DFT results

Mg2Zn2S3Se (P3m1) by SevenNet-l3i5 (machine-learned potential) => V/N 22.6 Å³/atom
hexagonal CrSi2, pressure: 4.5 GPa by GGA-PBEsol => V/N 11.4 Å³/atom [experiment: CrSi2 (P6422) at ambient pressure: volume 12.02 Å³/atom (diffraction)]
Fe2GaB2 (Cmmm) by MACE-MPA-0 (machine-learned potential) => V/N 9.0 Å³/atom
rhombohedral double perovskite Ba2BiSbO6 by SevenNet-0 (machine-learned potential) => V/N 16.3 Å³/atom [experiment: volume 15.66 Å³/atom (diffraction)]
Ti3VO8 (Cm), (001) in-plane biaxial strain of -1% by GGA-PBE => V/N 11.5 Å³/atom
HfMoN2 (P-6m2), (0001) in-plane biaxial strain of -3% by GGA-PBEsol => V/N 11.8 Å³/atom
rock-salt CdS (Fm-3m), pressure: 3 GPa by GGA-PBE => V/N 20.0 Å³/atom [experiment: CdS (F-43m) at ambient pressure: volume 24.81 Å³/atom (diffraction)]
TaW (R-3m) by EAM (force field) => V/N 17.5 Å³/atom
ordered Hf0.5Ti0.5O2 (P-42_1m), (110) in-plane biaxial strain of -1.6% by PET-OMat-S+D3(BJ) (machine-learned potential) => V/N 11.2 Å³/atom
K3GaF6 (Fm-3m) by PET-OMat-S (machine-learned potential) => V/N 17.4 Å³/atom [experiment: volume 16.26 Å³/atom (diffraction)]
Nb4O5S5 (P-1) by GGA-PBEsol => V/N 22.6 Å³/atom
CuGe2SnO5 (P3m1) by rev-vdW-DF2 => V/N 14.8 Å³/atom
ordered InTe0.5Se0.5 (P-6m2) by rev-vdW-DF2 => V/N 33.2 Å³/atom
Ti2Rh (I4/mcm) by optB88-vdW => V/N 16.5 Å³/atom
SrAl2ZrO6 (I-42m), at 10 GPa by LDA => V/N 9.4 Å³/atom
Mg2SnGeO6 (R3), pressure: 4 GPa by rigid-ion Morse (force field) => V/N 10.4 Å³/atom
SnGe2Si3N8 (Pm) by PET-OMat-S (machine-learned potential) => V/N 12.2 Å³/atom
Na2CrFeO4 (Imma) by PBE+U => V/N 10.7 Å³/atom
Cd6SeSTe4 (P3), +1.2% uniaxial strain along [1-100] by LDA => V/N 30.6 Å³/atom
Na2CaOF2 (P4/mmm), (001) in-plane biaxial strain of -1% by GGA-PBE => V/N 16.7 Å³/atom
rock-salt PbSe (Fm-3m) by GGA-PBEsol => V/N 28.4 Å³/atom [experiment: volume 28.45 Å³/atom (120 K, diffraction)]
B1 ZrC by rVV10 => V/N 13.3 Å³/atom [experiment: volume 12.98 Å³/atom (298 K, diffraction)]
NbZrSi2O8 (I-4m2) by PET-OMAD-S (machine-learned potential) => V/N 10.7 Å³/atom
ZrO2 (Pca2_1), uniaxial strain ∥ [100]: -2.4% by LDA => V/N 10.9 Å³/atom [experiment: unstrained ZrO2 (Pca21): volume 11.28 Å³/atom (diffraction)]
ordered Si1.5Sn0.5C (P3m1), (0001) in-plane biaxial strain of +2.4% by PET-OMat-S (machine-learned potential) => V/N 16.6 Å³/atom
Ga5PAs4 (R3m) by r²SCAN => V/N 22.2 Å³/atom
BaSrTi2O6 (Pmm2) by GGA-PBEsol => V/N 12.2 Å³/atom
Be2ZnBr6 (C222) by r²SCAN => V/N 34.1 Å³/atom
In2O3 (P-3m1) by MACE-MPA-0 (machine-learned potential) => V/N 13.0 Å³/atom [experiment: In2O3 (R-3c): volume 12.61 Å³/atom (diffraction)]
Sc2O3 (P-3m1) by MACE-MPA-0 (machine-learned potential) => V/N 11.3 Å³/atom [experiment: Sc2O3 (Ia-3): volume 11.80 Å³/atom (diffraction)]
hcp In (P6_3/mmc) by RPBE => V/N 29.1 Å³/atom [experiment: In (I4/mmm): volume 25.49 Å³/atom (diffraction)]
ScSnSe2I (I-4m2) by LDA => V/N 31.6 Å³/atom